Calculated properties

Calculations on hexagonal Ba-Ag-Bi compound BaAgBi (P63/mmc, no. 194) with PBE+rVV10L yield an energy of formation of -0.7 eV per atom. With HSE06@PBE, we obtain for a sheet of WSeTe (two layers, turned 180°, Te over Se) a calculated band gap of 1.3 eV. Calculations on orthorhombic Fe-Pd-Pt-Ni compound Fe2PdPtNi4 (Pmm2, no. 25) (superlattice period 1 + 1) with AM05 yield a density of states within about 0.4 eV of the Fermi level of 0.931 states/eV per atom, a spin polarisation near the Fermi level of -56.86 % and a largest spin moment on one atom of 2.958 μB. With LDA, we obtain for rutile VO2 (P42/mnm) a net moment of 0.3 μB per atom. Calculations on a sheet of WSSe with LDA+SOC yield a calculated smallest direct gap of 1.543 eV. Calculations on rhombohedral KNaTaNbO6 (R3, no. 146) (superlattice period 1 + 1) with GGA-PBE yield a volume of 13 Å³ per atom. With PW91, we obtain for monoclinic Sc2V2AlGaAs2 (Pm, no. 6) (superlattice period 1 + 1) a calculated band gap of 0.0 eV. With LDA, we obtain for orthorhombic HfNb2TiSi8 (hafnium niobium titanium silicide) (Amm2, no. 38) a calculated band gap of 0.0 eV. Calculations on a free-standing 2D crystal of CdSiSeTe2 (double layer, interlayer rotation 180°, Te–Te eclipsed across the interface) with LDA (remark: doubtful) yield a density of states within about 0.2 eV of the Fermi level of 0.379 states/eV per atom. Calculations on tetragonal Zr2N (zirconium nitride) (P42/mnm, no. 136) with LDA yield a density of states within about 0.4 eV of the Fermi level of 0.519 states/eV per atom. With SCAN, we obtain for tetragonal In2AsSb (P-4m2, no. 115) (remark: doubtful: it includes the strain energy of another functional's geometry) an energy of formation of -0.2 eV per atom. Calculations on trigonal Fe-Co-Ni compound FeCoNi (P3m1, no. 156) with LDA yield a net moment of 1.6 μB per atom. Experiment gives Fe0.333Co0.333Ni0.333 (alloy, Fm-3m) a saturation moment per atom of 1.702 μB (5 K, SQUID magnetometry). With MACE-MPA-0 (machine-learned potential), we obtain for monoclinic RuPtNi2Si4 (ruthenium platinum nickel silicide) (Pm, no. 6) a bulk modulus of 177 GPa. Calculations on ZrNbCN (R3m) with GGA-PBEsol yield a lattice constant a of 3.186 Å, a lattice constant c of 15.67 Å, a density of 7.604 g/cm³, a mean distance to the nearest neighbour of 2.233 Å and a mean distance from Nb to its 6 nearest neighbours of 2.229 Å. With GGA-PBEsol, we obtain for orthorhombic Mn-Fe-Pt-Ni compound MnFe3Pt2Ni2 (Amm2, no. 38) a density of states within about 0.4 eV of the Fermi level of 1.040 states/eV per atom, a spin polarisation near the Fermi level of -30.59 % and a largest spin moment on one atom of 3.195 μB. Calculations on trigonal HfTiNb2C2N2 (P3m1, no. 156) (superlattice period 1 + 1) with PET-OMAD-S (machine-learned potential) yield a bulk modulus of 262 GPa.